Calculated properties

formula  space group  system  method  result  measured
Pr3InO  Pm-3m  -  DFT (PBE)  mean atomic volume 25.6 Å3/atom  volume 24.73 Å³/atom (120 K, diffraction)
Co3Be4B3  P6_3mc  -  DFT (PBE)  calculated band gap 0.00 eV  -
Mn3IrH  Pmm2  -  r2SCAN meta-GGA  largest atom-resolved magnetic moment 3.14 μ_B; volume magnetization μ_0M 0.00 T; absolute DOS spin polarization at E_F 0.0 %; energy gain of the FM state over the most stable alternative spin configuration -262 meV per magnetic atom  -
CdAs  P4_2/mnm  gap: HSE06, wavelength: 589, thickness: 500  r2SCAN+rVV10  calculated Kane energy E_P of the lowest direct interband transition 3.49 eV  -
La3LuHf4O14  R-3m  -  r2SCANh  net magnetic moment μ 0.00 μB/atom  -
NaPt2Sb2  P4/nmm  -  r2SCAN meta-GGA  density 9.56 g/cm³; energy relative to competing phases 44 meV/atom; cohesive energy 3.97 eV per atom; DOS at the Fermi level 0.40 per eV per atom  -
Li2Y2Co15  R-3m  -  r2SCAN meta-GGA  largest atom-resolved magnetic moment 1.90 μ_B; volume magnetization μ_0M 1.18 T; absolute DOS spin polarization at E_F 58 %; energy gain of the FM state over the most stable alternative spin configuration 192.1 meV per magnetic atom  -
MnCo3N  P4/mmm  -  r2SCAN meta-GGA  density 7.60 g/cm³; energy relative to competing phases 174 meV/atom; cohesive energy 4.50 eV per atom; DOS at the Fermi level 0.66 per eV per atom  -